We ran DD-r2SCANH with spin-orbit coupling on tetragonal Al4 Be4 Ca1 N8 Sr1 (space group P4/m, #83) and found that its calculated band gap is 4.83 eV. In the lab, Ni1 O4 Se1 (Cmcm) shows a density of 4.808 g/cm³ (NiSO4 type, 298 K, X-ray density, X-ray powder diffraction). We ran r2SCAN+rVV10 on orthorhombic Ni1 O4 Se1 (space group Cmcm, #63) and found that its volumetric mass density is 4.91 g/cm3, its energy above the convex hull of competing phases is -53 meV atom⁻¹ and its cohesive energy E_c is 4.10 eV per atom. As measured, Ni1 Pt1 Si1 (P-62m) has a band gap of 0 eV (metallic, no gap). When tetragonal Ni1 Pt1 Si1 (space group P4/nmm, #129) is calculated with DFT-r2SCAN, the calculated band gap is 0.00 eV. We ran r2SCAN+rVV10 on monoclinic F1 K1 O3 Te1 (space group P21/c, #14) and found that its mean atomic volume is 17.0 A^3/atom. Experiment gives O4 Sc1 V1 (I41/amd) a volume of 11.72 Å³/atom (diffraction). We ran r2SCAN+U on monoclinic O4 Sc1 V1 (space group P2/c, #13) and found that its mean atomic volume is 10.2 A^3/atom. When monoclinic Co1 Ga2 Mg1 (space group P21/c, #14) is calculated with DFT-r2SCAN (remark: the magnetic order is undecided), the magnetization M is 0.00 μ_B/atom. When ordered inverse spinel MgIn2O4 (space group P4122, #91) is calculated with DFT-HSE06, the calculated direct band gap is 3.07 eV and the calculated band-gap energy (incl. SOC) is 3.05 eV. We ran r2SCAN+U on orthorhombic Mo2 O4 Zn1 (space group Pbcm, #57) and found that its rigidity modulus is 53 GPa and its Young's modulus (Y) is 142 GPa. When hexagonal Al2 Ir1 Ta3 (space group P6/mmm, #191) is calculated with DFT-r2SCAN, the volumetric mass density is 13.30 g/cm3, the energy above the convex hull of competing phases is 200 meV atom⁻¹, the cohesive energy E_c is 6.73 eV per atom and the electronic density of states at the Fermi level N(E_F) is 0.48 per eV per atom. When inverse spinel CdIn2S4 (space group Imma, #74) is calculated with DFT-r2SCAN, the rigidity modulus is 24 GPa and the Young's modulus (Y) is 66 GPa. We ran DFT-r2SCAN on rhombohedral Hf1 O12 V4 (space group R-3, #148) and found that its enthalpy of formation is -2.71 eV per atom. We ran DFT-HSE06 on scheelite-type YAsO4 (space group I41/a, #88) and found that its HSE06 minimum same-k energy spacing from the lowest conduction band to the next near the conduction band minimum (up to 5 eV) is 1.35 eV. When trigonal Be3 Ca1 O5 Sr1 (space group P3, #143) is calculated with r2SCAN+rVV10, the calculated direct band gap is 3.90 eV. When the monoclinic B2 La1 Lu1 O6 (010) surface (space group P21/c, #14) is calculated with DFT-r2SCAN, the surface energy σ is 0.73 J m-2. We ran r2SCAN+rVV10 on trigonal K6 Mg1 O24 P6 Ta2 (space group P-3, #147) and found that its calculated band gap is 4.09 eV. We ran DFT-PBEsol on orthorhombic Hf3 In2 Pt3 Sb1 (space group Imm2, #44) and found that its B_0 is 147 GPa. We ran DFT-HSE06 on tetragonal Bi1 Mg1 O6 Sb1 (space group P-421m, #113) and found that its calculated band gap is 1.64 eV. When trigonal Hg1 Mg34 Se36 Zn1 (space group P-3m1, #164) is calculated with DFT-HSE06, the calculated band gap is 2.34 eV. When ZnGeAs2 (I-42d) is measured, the density is 5.32 g/cm³ (chalcopyrite). We ran r2SCAN+rVV10 on chalcopyrite ZnGeAs2 (space group I-42d) and found that its volumetric mass density is 5.37 g/cm3, its energy above the convex hull of competing phases is -65 meV atom⁻¹ and its cohesive energy E_c is 3.18 eV per atom. We ran DFT-r2SCAN on CsCa3SiAs (space group P-421m) and found that its mean atomic volume is 33.8 A^3/atom. When the (001) surface of LuYS3 (space group Pnma) is calculated with r2SCAN+rVV10, the surface energy σ is 1.02 J m-2. We ran r2SCAN+rVV10 on a neutral barium vacancy (VBa) in triclinic Ba2 H4 Pd1 (space group P1, #1) (Ba-rich) and found that its ΔE_f is 3.28 eV. We ran DFT-r2SCAN on triclinic Be1 La1 Mg1 N4 P1 (space group P1, #1) (gap: HSE06, wavelength: 589, thickness: 500) and found that its calculated E_P at the smallest direct gap is 0.04 eV. When the cubic In6 Ir1 Li5 Pd4 (110) surface (space group F-43m, #216) is calculated with DFT-r2SCAN, the r2SCAN molecular adsorption energy of CH4 is -0.22 eV. When tetragonal As4 Co1 Fe4 (space group I4/m, #87) is calculated with DFT-r2SCAN, the magnetization M is 1.30 μ_B/atom. When triclinic Ac3 La1 O9 (space group P-1, #2) is calculated with DFT-HSE06, the mean atomic volume is 15.8 A^3/atom. When tetragonal Si1 V2 W1 (space group P42/mmc, #131) is calculated with DFT-r2SCAN, the mean atomic volume is 13.5 A^3/atom. When cubic Cd1 Cu1 Sb1 (space group F-43m, #216) is calculated with DFT-PBEsol, the B_0 is 81 GPa. We ran r2SCAN+rVV10 on monoclinic TlF3·H2O (space group Cm, #8) and found that its mean atomic volume is 10.8 A^3/atom. We ran DFT-r2SCAN on rhombohedral O12 Ru1 Y6 (space group R-3, #148) and found that its B_0 is 153 GPa. We ran the study of adsorption in HSE06+D4 (starting from r2SCAN's structures) on a (110) slab of domeykite (Cu3As) and found that its sulfur adsorption energy E_ads at the HSE06-D4 level is -0.65 eV. We ran DFT-r2SCAN on triclinic Cl1 F35 Ga8 Gd1 In3 (space group P1, #1) and found that its B_0 is 29 GPa.